DFT results

ZnNiPtTi (space group I-4m2) by LDA -> V/N 13 A^3/atom
Cu2CaSiS4 (space group I-42m) by LDA -> V/N 19 A^3/atom
Zn3S2Se (space group I-4m2) by Stillinger-Weber (force field) -> V/N 21 A^3/atom
ZrRh2Ag (space group P4/mmm) by HSE12s -> V/N 16 A^3/atom
SbNbO4 (space group Cmc2_1), +1.6% biaxial strain in the (001) plane by SG4 -> V/N 14 A^3/atom; vs experimental value: unstrained SbNbO4 (Pna21): volume 13.47 Å³/atom (diffraction)
Ag3In (space group P63/mmc) by r2SCAN -> V/N 18 A^3/atom; vs experimental value: Ag3In (Pm-3m): volume 17.79 Å³/atom (diffraction)
W8MoTa (space group P-1) by r²SCAN+SOC -> V/N 16 A^3/atom
CuSr2O4 (space group I4/mmm), at 4 GPa by PET-MAD-S 1.6 (machine-learned potential) -> V/N 13 A^3/atom
BaClBr (space group R-3m) by LDA -> V/N 33 A^3/atom
AgAlTe2 (space group I-42d), +1.6% uniaxial strain along [110] by PBEsol -> V/N 30 A^3/atom; vs experimental value: unstrained AgAlTe2 (I-42d): volume 29.31 Å³/atom (diffraction)
WMoBa6O12 (space group R-3) by r2SCAN -> V/N 18 A^3/atom
AlGaCu2SeS3 (space group P1) by PBEsol -> V/N 19 A^3/atom